Crystal	Symmetry	System	expt.	Theory	Remark	Result
Pb2Zr2N3Br3	Pmm2, #25	-	-	r²SCAN	-	density of states within about 0.2 eV of the Fermi level 0.375 states/eV per atom
1T-tungsten disulphide	-	-	-	LDA	doubtful: it includes the strain energy of another functional's geometry	energy relative to the R-3m structure 10.20 meV/atom
LiSrTiH6	F-43m, #216	-	-	RPBE	-	largest spin moment on one atom 0.717 μB
MoW3S8	Imm2, #44	-2% (010) biaxial strain	-	GFN1-xTB (tight binding)	-	volume 16.6 Å³/atom
LN	P4mm, #99	-	LiNbO3 (R3c): volume 10.62 Å³/atom (293 K, diffraction)	r2SCAN+rVV10	-	volume 12.8 Å³/atom
beryllium	P63/mmc, #194	pressurized to 8 GPa	-	PET-OMAD-S (machine-learned potential)	without LO-TO splitting	highest zone-center phonon 757 cm-1
GdCu	Pm-3m, #221	-	-	GGA-PBE	doubtful	density of states within about 0.2 eV of the Fermi level 0.884 states/eV per atom; spin polarisation near the Fermi level -1.32 %
W3MoS6Se2	Imm2, #44	-2% (010) biaxial strain	-	PET-MAD-S 1.6+D3(BJ) (machine-learned potential)	-	volume 18.0 Å³/atom
willemite-II silicon nitride	-	-	-	LDA	doubtful: it includes the strain energy of another functional's geometry	energy relative to the P63/m structure 61.34 meV/atom
B12PbSn	P4/mmm	at 3 GPa	-	PW91	doubtful	hole mass (harmonic mean over directions) 0.407 m_e
BaAs2	P6/mmm, #191	-	BaAs2 (Pc): volume 28.99 Å³/atom (diffraction)	PBE+D3	-	volume 28.3 Å³/atom
CoNi3Sn4	R3, #146	-	-	GGA-PBEsol	-	formation energy -0.07 eV/atom
CsO	Immm	+2% uniaxial strain along [001]	-	GGA-PBEsol	-	electron effective mass 0.58 m_e
cubic Heusler Mn3Ge	Fm-3m, #225	-	-	LDA (VWN)	doubtful: it includes the strain energy of another functional's geometry	energy relative to the P63/mmc structure -76.15 meV/atom
Fe3Co2Mn7	P-4m2, #115	-	-	MACE-MPA-0 (machine-learned potential)	-	elastic constant C44 135.9 GPa; Poisson's ratio (Hill average) 0.223; longitudinal speed of sound in a polycrystal 5.484 km/s; transverse speed of sound in a polycrystal 3.274 km/s; elastic Debye temperature 488.0 K
rock-salt titanium monocarbide	Fm-3m, #225	-	bulk modulus 242 GPa (NaCl structure, from elastic constants)	GFN1-xTB (tight binding)	-	bulk modulus 273 GPa
IrSn2	Fm-3m, #225	pressurized to 1 GPa	-	GGA-PBEsol	-	lowest optical phonon at the zone centre (negative if imaginary) 148.8 cm⁻¹
AlBP2	P3m1, #156	-	-	PET-OMat-S (machine-learned potential)	-	volume 16.1 Å³/atom
CsKI2	P-3m1, #164	-	-	MACE-MPA-0 (machine-learned potential)	-	volume 53.0 Å³/atom
Ge7Si	Pmm2	-1.5% biaxial strain in the (100) plane	-	LDA	-	lowest optical phonon at the zone centre (negative if imaginary) 74.70 cm⁻¹
Ru3Co6Ag5	P3m1	-	-	GGA-PBE	doubtful: it includes the strain energy of another functional's geometry	formation energy 0.30 eV/atom
In2PAs	P3m1, #156	-	-	GFN1-xTB (tight binding)	-	elastic constant C44 15.02 GPa; Poisson's ratio (Hill average) 0.353; Vickers hardness (empirical estimate) 2.976 GPa; longitudinal speed of sound in a polycrystal 4.116 km/s; transverse speed of sound in a polycrystal 1.963 km/s; elastic Debye temperature 218.5 K
rock-salt CrN	Fm-3m	-	volume 8.92 Å³/atom (diffraction)	MACE-MPA-0 (machine-learned potential)	not the ground state	volume 8.7 Å³/atom
SnGeSi2O8	Pm, #6	+0.8% uniaxial strain parallel to [001]	-	GGA-PBEsol	-	electron effective mass 0.32 m_e